formula & space group & case & functional & result & experimental value \\
\hline
Mo$_{2}$Na$_{2}$O$_{7}$ & No. 64 & temperature: 300 K & r2SCAN & lattice thermal conductivity κ$_{L}$ in the a direction 2.5 W m⁻¹ K⁻¹; κ$_{L}$,b 1.2 W m⁻¹ K⁻¹; lattice thermal conductivity along [001] 1.2 W m⁻¹ K⁻¹ & - \\
4H-SnSe$_{2}$ & - & temperature: 300 K & r2SCAN+rVV10 & lattice thermal conductivity κ$_{L}$ in the a direction 9.7 W m⁻¹ K⁻¹; κ$_{L}$,b 9.7 W m⁻¹ K⁻¹; lattice thermal conductivity along [001] 1.5 W m⁻¹ K⁻¹ & SnSe2 (P-3m1): thermal conductivity = 6.9 W/(m K) (single crystal, in the basal plane, 300 K, laser flash), thermal conductivity = 0.9 W/(m K) (single crystal, along c, 300 K, laser flash) \\
ordered HgSn$_{0.5}$Si$_{0.5}$As$_{2}$ & No. 82 & temperature: 300 K & r2SCAN+rVV10 & lattice thermal conductivity κ$_{L}$ in the a direction 0.94 W m⁻¹ K⁻¹; κ$_{L}$,b 0.94 W m⁻¹ K⁻¹; lattice thermal conductivity along [001] 0.77 W m⁻¹ K⁻¹ & - \\
ordered GaSb$_{0.5}$P$_{0.5}$ & No. 122 & temperature: 300 K & r2SCAN & lattice thermal conductivity κ$_{L}$ in the a direction 29 W m⁻¹ K⁻¹; κ$_{L}$,b 29 W m⁻¹ K⁻¹; lattice thermal conductivity along [001] 26 W m⁻¹ K⁻¹ & - \\
half-Heusler BiPdNd & - & temperature: 600 K & r2SCAN+rVV10 & κ$_{L}$ 2.5 W m⁻¹ K⁻¹; isotopically pure lattice thermal conductivity 2.5 W m⁻¹ K⁻¹; κ$_{lat}$ (grain size 100 nm) 1.8 W m⁻¹ K⁻¹; phonon thermal diffusivity 1.6 mm²/s; heat capacity at constant volume (C$_{v}$) 1.58 MJ/(m³ K); anharmonic phonon linewidth as a percentage of phonon frequency (weighted by heat capacity) 2.1 & - \\
Ga$_{2}$AgLiTe$_{4}$ & No. 82 & temperature: 300 K & r2SCAN+rVV10 & κ$_{L}$ 2.5 W m⁻¹ K⁻¹; isotopically pure lattice thermal conductivity 2.5 W m⁻¹ K⁻¹; κ$_{lat}$ (grain size 100 nm) 1.4 W m⁻¹ K⁻¹; phonon thermal diffusivity 1.9 mm²/s; heat capacity at constant volume (C$_{v}$) 1.32 MJ/(m³ K); anharmonic phonon linewidth as a percentage of phonon frequency (weighted by heat capacity) 1.7 & - \\
TiPtSr$_{2}$O$_{6}$ & No. 14 & temperature: 300 K & r2SCAN & lattice thermal conductivity κ$_{L}$ in the a direction 3.9 W m⁻¹ K⁻¹; κ$_{L}$,b 4.1 W m⁻¹ K⁻¹; lattice thermal conductivity along [001] 3.2 W m⁻¹ K⁻¹ & - \\
CdSb$_{2}$O$_{6}$ & No. 162 & temperature: 300 K & r2SCAN & lattice thermal conductivity κ$_{L}$ in the a direction 12 W m⁻¹ K⁻¹; κ$_{L}$,b 12 W m⁻¹ K⁻¹; lattice thermal conductivity along [001] 5.7 W m⁻¹ K⁻¹ & - \\
HgCuAgSiS$_{4}$ & No. 82 & temperature: 300 K & r2SCAN & lattice thermal conductivity κ$_{L}$ in the a direction 0.88 W m⁻¹ K⁻¹; κ$_{L}$,b 0.88 W m⁻¹ K⁻¹; lattice thermal conductivity along [001] 0.51 W m⁻¹ K⁻¹ & - \\
Cu2HgGeTeSe3 & Cm & at 300 K & r2SCAN+rVV10 & lattice thermal conductivity κ$_{L}$ in the a direction 1.7 W m⁻¹ K⁻¹; κ$_{L}$,b 1.7 W m⁻¹ K⁻¹; lattice thermal conductivity along [001] 1.5 W m⁻¹ K⁻¹ & - \\
Ta$_{2}$Pr$_{2}$O$_{7}$Cl$_{2}$ & No. 12 & temperature: 600 K & r2SCAN & lattice thermal conductivity κ$_{L}$ in the a direction 2.3 W m⁻¹ K⁻¹; κ$_{L}$,b 5.6 W m⁻¹ K⁻¹; lattice thermal conductivity along [001] 2.3 W m⁻¹ K⁻¹ & - \\
Hf$_{3}$O$_{3}$N$_{2}$ & No. 63 & temperature: 300 K & r2SCAN & lattice thermal conductivity κ$_{L}$ in the a direction 17 W m⁻¹ K⁻¹; κ$_{L}$,b 12 W m⁻¹ K⁻¹; lattice thermal conductivity along [001] 18 W m⁻¹ K⁻¹ & - \\
inverse spinel Fe$_{2}$CuO$_{4}$ & No. 74 & temperature: 300 K & r2SCAN+U & κ$_{L}$ 16 W m⁻¹ K⁻¹; isotopically pure lattice thermal conductivity 16 W m⁻¹ K⁻¹; κ$_{lat}$ (grain size 100 nm) 8.4 W m⁻¹ K⁻¹; phonon thermal diffusivity 5.4 mm²/s; heat capacity at constant volume (C$_{v}$) 3.05 MJ/(m³ K); anharmonic phonon linewidth as a percentage of phonon frequency (weighted by heat capacity) 1.6 & Fe2CuO4 (phase not stated): thermal conductivity = 6.28 W/(m K) (298 K, approximate) \\
pyroxene-type GaBiO$_{3}$ & - & temperature: 600 K & r2SCAN & κ$_{L}$ 1.7 W m⁻¹ K⁻¹; isotopically pure lattice thermal conductivity 1.7 W m⁻¹ K⁻¹; κ$_{lat}$ (grain size 100 nm) 1.6 W m⁻¹ K⁻¹; phonon thermal diffusivity 0.62 mm²/s; heat capacity at constant volume (C$_{v}$) 2.79 MJ/(m³ K); anharmonic phonon linewidth as a percentage of phonon frequency (weighted by heat capacity) 6.3 & - \\
CuZn2InSe4 & I-42m & at 300 K & r2SCAN & κ$_{L}$ 8.2 W m⁻¹ K⁻¹; isotopically pure lattice thermal conductivity 8.3 W m⁻¹ K⁻¹; κ$_{lat}$ (grain size 100 nm) 3.8 W m⁻¹ K⁻¹; phonon thermal diffusivity 4.9 mm²/s; heat capacity at constant volume (C$_{v}$) 1.67 MJ/(m³ K); anharmonic phonon linewidth as a percentage of phonon frequency (weighted by heat capacity) 1.8 & - \\
ZrMg$_{6}$O$_{8}$ & No. 225 & temperature: 300 K & r2SCAN & κ$_{L}$ 8.7 W m⁻¹ K⁻¹; isotopically pure lattice thermal conductivity 8.8 W m⁻¹ K⁻¹; κ$_{lat}$ (grain size 100 nm) 5.6 W m⁻¹ K⁻¹; phonon thermal diffusivity 2.9 mm²/s; heat capacity at constant volume (C$_{v}$) 3.01 MJ/(m³ K); anharmonic phonon linewidth as a percentage of phonon frequency (weighted by heat capacity) 2.6 & - \\
Gd$_{2}$GeCl$_{2}$ & No. 164 & temperature: 300 K & r2SCAN+rVV10 & κ$_{L}$ 5.8 W m⁻¹ K⁻¹; isotopically pure lattice thermal conductivity 5.9 W m⁻¹ K⁻¹; κ$_{lat}$ (grain size 100 nm) 3.9 W m⁻¹ K⁻¹; phonon thermal diffusivity 3.9 mm²/s; heat capacity at constant volume (C$_{v}$) 1.48 MJ/(m³ K); anharmonic phonon linewidth as a percentage of phonon frequency (weighted by heat capacity) 0.95 & - \\
Bi$_{4}$Pd$_{4}$Zr$_{3}$ & No. 121 & temperature: 600 K & r2SCAN & κ$_{L}$ 3.0 W m⁻¹ K⁻¹; isotopically pure lattice thermal conductivity 3.0 W m⁻¹ K⁻¹; κ$_{lat}$ (grain size 100 nm) 1.7 W m⁻¹ K⁻¹; phonon thermal diffusivity 1.8 mm²/s; heat capacity at constant volume (C$_{v}$) 1.69 MJ/(m³ K); anharmonic phonon linewidth as a percentage of phonon frequency (weighted by heat capacity) 1.6 & - \\
BeLiSb & No. 186 & temperature: 600 K & r2SCAN & κ$_{L}$ 3.8 W m⁻¹ K⁻¹; isotopically pure lattice thermal conductivity 3.8 W m⁻¹ K⁻¹; κ$_{lat}$ (grain size 100 nm) 3.0 W m⁻¹ K⁻¹; phonon thermal diffusivity 1.6 mm²/s; heat capacity at constant volume (C$_{v}$) 2.35 MJ/(m³ K); anharmonic phonon linewidth as a percentage of phonon frequency (weighted by heat capacity) 6.4 & - \\
PtNiSr$_{3}$O$_{6}$ & No. 167 & temperature: 300 K & r2SCAN+U & κ$_{L}$ 3.1 W m⁻¹ K⁻¹; isotopically pure lattice thermal conductivity 3.2 W m⁻¹ K⁻¹; κ$_{lat}$ (grain size 100 nm) 2.5 W m⁻¹ K⁻¹; phonon thermal diffusivity 1.2 mm²/s; heat capacity at constant volume (C$_{v}$) 2.55 MJ/(m³ K); anharmonic phonon linewidth as a percentage of phonon frequency (weighted by heat capacity) 4.4 & - \\
Mo$_{2}$LaRbO$_{8}$ & No. 126 & temperature: 600 K & r2SCAN & lattice thermal conductivity κ$_{L}$ in the a direction 1.1 W m⁻¹ K⁻¹; κ$_{L}$,b 1.1 W m⁻¹ K⁻¹; lattice thermal conductivity along [001] 1.3 W m⁻¹ K⁻¹ & - \\
CuCrGeS4 & Imma & at 600 K & r2SCAN & lattice thermal conductivity κ$_{L}$ in the a direction 4.3 W m⁻¹ K⁻¹; κ$_{L}$,b 4.2 W m⁻¹ K⁻¹; lattice thermal conductivity along [001] 4.3 W m⁻¹ K⁻¹ & - \\
BaZn$_{3}$B$_{2}$O$_{6}$F$_{2}$ & No. 147 & temperature: 300 K & r2SCAN & κ$_{L}$ 2.2 W m⁻¹ K⁻¹; isotopically pure lattice thermal conductivity 2.2 W m⁻¹ K⁻¹; κ$_{lat}$ (grain size 100 nm) 1.8 W m⁻¹ K⁻¹; phonon thermal diffusivity 0.83 mm²/s; heat capacity at constant volume (C$_{v}$) 2.61 MJ/(m³ K); anharmonic phonon linewidth as a percentage of phonon frequency (weighted by heat capacity) 3.6 & - \\
C5A3 (Al$_{6}$Ca$_{5}$O$_{14}$) & - & temperature: 600 K & r2SCAN & lattice thermal conductivity κ$_{L}$ in the a direction 2.2 W m⁻¹ K⁻¹; κ$_{L}$,b 2.1 W m⁻¹ K⁻¹; lattice thermal conductivity along [001] 2.0 W m⁻¹ K⁻¹ & - \\